Computed values

When Nb<sub>4</sub>CdC<sub>2</sub>As (P-6m2) is calculated with PBEsol, the ΔH<sub>f</sub> is -0.58 eV/atom.

We ran r2SCAN on KLaNb<sub>2</sub>O<sub>6</sub> (C2/m) and found that its ΔH<sub>f</sub> is -2.84 eV/atom.

We ran PET-MAD-S 1.6 (machine-learned potential) on Y5HfZn6 (Immm) and found that its ΔH<sub>f</sub> is -0.34 eV/atom.

We ran PET-OMat-S (machine-learned potential) on Mn<sub>5</sub>Fe<sub>2</sub>Ni<sub>7</sub> (P4/mmm) and found that its ΔH<sub>f</sub> is -0.03 eV/atom.

We ran r2SCAN on FrLi3S2 (P-3m1) and found that its ΔH<sub>f</sub> is -1.16 eV/atom.

We ran PET-OMat-S+D3(BJ) (machine-learned potential) on ZrSn2S6 (P-31c) and found that its ΔH<sub>f</sub> is -0.85 eV/atom.

When ReCo<sub>3</sub> (P6<sub>3</sub>/mmc) is calculated with HSE06 (remark: doubtful), the ΔH<sub>f</sub> is 0.28 eV/atom.

When AuSn<sub>2</sub>Sb<sub>3</sub> (Cc) is calculated with OFR2 (remark: doubtful: it includes the strain energy of another functional's geometry), the ΔH<sub>f</sub> is 0.02 eV/atom.

When ZrTe<sub>3</sub> (P4/nmm) is calculated with LDA (remark: doubtful: it includes the strain energy of another functional's geometry), the ΔH<sub>f</sub> is -0.41 eV/atom.

When Ag<sub>2</sub>ZnGeTe<sub>4</sub> (I-42m) is calculated with LDA (remark: doubtful: it includes the strain energy of another functional's geometry), the ΔH<sub>f</sub> is -0.06 eV/atom.

We ran optB88-vdW on Ni<sub>4</sub>BGe (P4/mmm) and found that its ΔH<sub>f</sub> is -0.13 eV/atom.

When YCu (Cmcm) is calculated with AM05 (remark: doubtful: it includes the strain energy of another functional's geometry), the ΔH<sub>f</sub> is -0.20 eV/atom. In experiments on YCu (Pm-3m), the formation enthalpy is -39 kJ/mol.